Calculated properties

formula  space group  experimental value  theory  remark  theoretical band gap [eV]
rhombohedral NaTbSe2  R-3m  -  DD-r²SCANH  4f levels left out  3.19
Sc3MgAg4  P4/mmm  -  DFT (PBEsol)  -  0.00
tetragonal Ca4ZnO5  I4  -  G0W0 with spin-orbit coupling  -  5.47
monoclinic Al3AsSe3  Cm  -  DD-RSH-CAM with spin-orbit coupling  -  2.38
GaAl2P3  Cc  -  HSE06 hybrid DFT  -  2.29
monoclinic Bi2InO4F  C2/m  -  HSE06 hybrid DFT  -  3.45
hexagonal Bi3OSe3  P63/m  -  r²SCAN+rVV10  -  0.00
orthorhombic Cu2SnSe2S  Cmc21  -  HSE06 hybrid DFT  -  0.43
rhombohedral KBe2(BO3)F2  R-3c  KBe2(BO3)F2 (R32): optical gap 9.7 eV (7 K, lowest)  HSE06 hybrid DFT  -  8.13
rhombohedral Rh3Cu  R-3m  -  r2SCAN meta-GGA  -  0.00
rhombohedral Mg3Fe8Cd  R3m  -  r2SCAN meta-GGA  -  0.00
tetragonal NiZnGa  P42/mmc  -  r2SCAN meta-GGA  -  0.00